SevenNet-l3i5 (machine-learned potential) gives Mn2Co4In3Ga3 in I4/mmm a bulk elastic modulus of 104 GPa.
r2SCAN+D3(BJ)-ATM predicts that SrZrBi2O8 in C2/m, #12 (remark: doubtful) has an ε(0) of 26.6.
PET-OMat-S (machine-learned potential) predicts that AgYPd2 in P4/mmm, #123 has a second-order elastic constant C44 of 40.18 GPa and a VRH Poisson's ratio of 0.354.
MACE-MPA-0+D3(BJ) (machine-learned potential) gives ilmenite-type CaPbO3 in R-3, #148 (remark: without LO-TO splitting) an ω_max(Γ) of 544 cm⁻¹.
HISS gives ordered Be2Zr0.5Ti0.5 in Immm, #71 a θD from the mean sound velocity of 768.6 K.
r²SCAN gives LaAuO3 in Ama2, #40 a lowest Γ-point phonon frequency excluding acoustic modes (imaginary reported as negative) of 93.72 cm⁻¹.
GFN1-xTB (tight binding) gives rock-salt GaAs in Fm-3m a volume per atom of 19.6 A^3/atom. Measurements on GaAs (F-43m) find a volume of 22.59 Å³/atom (diffraction).
r²SCAN gives Ge4C in R3m, #160 (+2% biaxial strain in the (0001) plane) a volume per atom of 19.0 A^3/atom.
r²SCAN gives Rb2SeCl6 in Fm-3m an enthalpy of formation of -1.32 eV/atom.
HSE gives Sc3NiAl5 in P-62m, #189 a lowest Γ-point phonon frequency excluding acoustic modes (imaginary reported as negative) of 156.2 cm⁻¹.
r2SCAN+D3(BJ)-ATM gives NaBiTi2O6 in C2/m, #12 an enthalpy of formation of -2.59 eV/atom.
HSEsol gives ω-Ti (-1.5% uniaxial strain along [0001]) (remark: without LO-TO splitting) an ω_max(Γ) of 260 cm⁻¹.